Task: estimate the rev-vdW-DF2 result for InAl$_{2}$Ga$_{3}$Te$_{3}$Se$_{3}$ [Cm].
Answer: volume 28.9 Å^3/atom

Q: What does DFT-PBEsol give for YNiIn2 [Cmcm]?
A: The volume is 20.0 Å^3/atom.
Measurements on YNiIn2 (Cmcm) find a volume of 20.52 Å³/atom (diffraction).

Task: estimate the DFT-HSE06 result for Sr$_{2}$AgAuBi$_{2}$ [P$\bar{4}$m2].
Answer: volume 30.5 Å^3/atom

Task: estimate the SevenNet-l3i5 (machine-learned potential) result for SrAgO$_{2}$ [C2/m].
Answer: volume 16.0 Å^3/atom

Q: What does DFT-HSE06 give for RbNiBr3 [P63/mmc] (remark: not the ground state)?
A: The volume is 30.4 Å^3/atom.
Experiment gives it a volume of 28.40 Å³/atom (diffraction).

Task: estimate the DFT-HSE06 result for GaNbO$_{4}$ [I4$_{1}$md].
Answer: volume 10.8 Å^3/atom
In the lab, GaNbO4 (C2) shows a volume of 12.59 Å³/atom (diffraction).

Q: What does DFT-PBEsol give for Zn2Sn2As3Sb [P1]?
A: The volume is 26.5 Å^3/atom.

Task: estimate the DFT-PBEsol result for Sn6Si3Ge [R3m].
Answer: volume 28.8 Å^3/atom

Q: What does HSEsol give for TaVPt$_{2}$ [C2/m]?
A: The volume is 14.7 Å^3/atom.

Q: What does PET-OMAD-S (machine-learned potential) give for ScHfAs [P4/nmm]?
A: The volume is 19.4 Å^3/atom.

Q: What does DFT-r2SCAN give for Mg2YIn3 [Cmmm]?
A: The volume is 23.6 Å^3/atom.

Task: estimate the rVV10 result for Hf$_{2}$SSe$_{3}$ [P2$_{1}$/m].
Answer: volume 25.1 Å^3/atom

Q: What does DFT-PBEsol give for TbCuSb$_{2}$ [P4/nmm]?
A: The volume is 21.8 Å^3/atom.
Measurements on it find a volume of 22.33 Å³/atom (diffraction).

Task: estimate the DFT-PBEsol result for MoRuIr6Co4 [P-1].
Answer: volume 12.9 Å^3/atom

Q: What does DFT-r2SCAN give for Cd$_{6}$TeS$_{4}$Se [Cm]?
A: The volume is 27.5 Å^3/atom.

Task: estimate the DFT-PBEsol result for Mg$_{2}$Y$_{4}$MnCrB$_{2}$ [I4/mmm].
Answer: volume 20.9 Å^3/atom